DFT results

Task: estimate the DFT (PBEsol) result for Zr3GaC (Pm-3m).
Answer: formation energy -0.60 eV/atom

Task: estimate the hybrid DFT (HSE06) result for MoPtZn (P4mm, #99).
Answer: elastic constant C33 219.7 GPa, elastic constant C44 103.9 GPa, Poisson's ratio (Hill average) 0.264, longitudinal speed of sound in a polycrystal 4.860 km/s, transverse speed of sound in a polycrystal 2.752 km/s and elastic Debye temperature 370.9 K

Q: What does DFT (PBEsol) give for VNb5N3 (Cm)?
A: The formation energy is -1.05 eV/atom.

Task: estimate the DFT (r2SCAN) result for fluorite-type SrCl$_2$ ((111) in-plane biaxial strain of +1.2%).
Answer: lowest optical phonon at the zone centre (negative if imaginary) 132.9 cm⁻¹, mean lattice thermal conductivity at 300 K 2.503 W/(m K), lattice thermal conductivity across the c axis at 300 K 2.401 W/(m K), lattice thermal conductivity along the c axis at 300 K 2.708 W/(m K) and mean lattice thermal conductivity at 300 K with a single isotope of each element 2.519 W/(m K)
In experiments on unstrained SrCl2 (Fm-3m), the thermal conductivity is 2.3 W/(m K) (300 K).

Q: What does DFT (PBEsol) give for Cd2Sn2As2BiSb (C2) (+1.2% uniaxial strain along [100])?
A: The energy relative to the unstrained cell is 0.582 meV/atom and the uniaxial stress, positive in tension is 0.476 GPa.

Task: estimate the DFT (PBEsol) result for Hf$_6$PtAl$_2$ (P$\bar{6}$2m, #189).
Answer: density of states within about 0.2 eV of the Fermi level 0.849 states/eV per atom

Task: estimate the DFT (r2SCAN) result for Cu$_2$InBSe$_4$ (I$\bar{4}$, #82) (remark: without LO-TO splitting).
Answer: highest zone-center phonon 518 cm-1

Q: What does WC give for L10 NiFe (P4/mmm, #123) (+1.5% axial strain in the [100] direction)?
A: The magnetic moment is 1.63 μB/atom.
Experimentally, unstrained NiFe (alloy, Fm-3m) has a saturation moment per atom of 1.64 μB (magnetic induction).

Q: What does hybrid DFT (HSE06) give for MgCd3Zn2Se6 (P3m1)?
A: The calculated band gap is 1.82 eV.

Q: What does DFT (r2SCAN) give for Ir$_5$Ni (P4/mmm, #123) ((110) in-plane biaxial strain of +2%)?
A: The density of states within about 0.2 eV of the Fermi level is 1.024 states/eV per atom and the mean in-plane stress, positive in tension is 10.86 GPa.

Task: estimate the PET-MAD-S 1.6+D3(BJ) (machine-learned potential) result for Sr$_2$SeF$_2$ (I4/mmm, #139).
Answer: bulk modulus 55 GPa

Task: estimate the hybrid DFT (HSE06) result for Na2InGaS4 (I-42m).
Answer: density 2.989 g/cm³, mean distance to the nearest neighbour 2.428 Å, lattice constant a 5.491 Å, lattice constant c 13.22 Å and mean distance from the S site to its 4 nearest neighbours 2.559 Å

Q: What does r2SCAN+SOC give for SrIn2P2 (P63/mmc) (remark: doubtful: it includes the strain energy of another functional's geometry)?
A: The formation energy is -0.79 eV/atom.

Q: What does DFT (r2SCAN) give for GaSb (R$\bar{3}$m, #166)?
A: The volume is 29.1 Å³/atom.

Task: estimate the DFT (LDA) result for TiCu2Al (Fm-3m) (-0.8% biaxial strain in the (001) plane).
Answer: lowest optical phonon at the zone centre (negative if imaginary) 147.4 cm⁻¹

Q: What does PBEsol+DMFT give for CsCo2P2 (I4/mmm)?
A: The largest lasting moment of a d shell in the paramagnet is 0.092 μB, the largest instantaneous moment of a d shell is 1.398 μB and the mass enhancement of the quasiparticles is 1.238.